Simulation summary

Calculations on ZrTe (space group P-6m2) with DFT (r2SCAN) yield a cell volume per atom of 24 Å3/atom. Experiment gives it a volume of 23.63 Å³/atom (diffraction).
With DFT (r2SCAN), we obtain for TaPt8 (space group I4/mmm) a lowest q = 0 optical phonon frequency ν_opt (minus sign if imaginary) of 86.07 cm-1.
With DFT-PBEsol, we obtain for Cd4ZnSTe4 (space group R3m) an isotropic shear modulus μ (Hill approximation) of 15.93 GPa, a Hill-averaged Young's modulus of 42.77 GPa, an elastic stiffness constant C11 of 69.58 GPa, an elastic stiffness constant C12 of 33.13 GPa and an elastic stiffness constant C13 of 30.77 GPa.
Calculations on tetragonal Mg₃BN₃ (space group #123) (+1.2% uniaxial deformation along [110]) with rSCAN yield a cell volume per atom of 11 Å3/atom. As measured, unstrained Mg3BN3 (P63/mmc) has a volume of 12.46 Å³/atom (diffraction).
With OFR2, we obtain for orthorhombic In₃BP₃As (space group #38) a formation energy per atom of -0.1 eV atom⁻¹.
With PBEsol+DMFT, we obtain for triclinic AgCuS₄O₁₀ (space group #2) (lattice parameters set to CuAgSe₄O₁₀ values) a largest long-lived d-shell local moment in the paramagnetic state of 0.606 μ_B and an instantaneous d-shell moment (maximum over sites) of 0.915 μ_B.
Calculations on rhombohedral CdSrAsI (space group #166) (under biaxial strain of +2% in the (0001) plane, other dimensions fixed) with r2SCAN+D3(BJ) (remark: without LO-TO splitting) yield a top zone-centre optical mode of 178 cm-1.
With hybrid DFT (HSE06), we obtain for Ta2NbGeSi5 (space group C2) a theoretical VBM–CBM gap of 0.0 eV.
Calculations on trigonal Al₂InP₂As (space group #156) (under biaxial strain of +4.5% in the (101̄0) plane, other dimensions fixed) with PET-MAD-S 1.6 (machine-learned potential) yield a strain energy of 45.83 meV per atom and a mean in-plane stress σ∥ (positive = tensile) of 6.512 GPa.
With DFT (LDA), we obtain for AgHg2InTe2Se2 (space group Fmm2) (remark: doubtful: it includes the strain energy of another functional's geometry) a formation energy per atom of -0.2 eV atom⁻¹.
With r2SCAN+SOC, we obtain for monoclinic In₂Al₂PAsSb₂ (space group #8) (remark: doubtful: the gap is so narrow that the bands may be crossed or inverted) a theoretical lowest direct bandgap of 0.026 eV.
With hybrid DFT (HSE06), we obtain for tetragonal Ni₂MoZrGe₄ (space group #99) a theoretical VBM–CBM gap of 0.0 eV.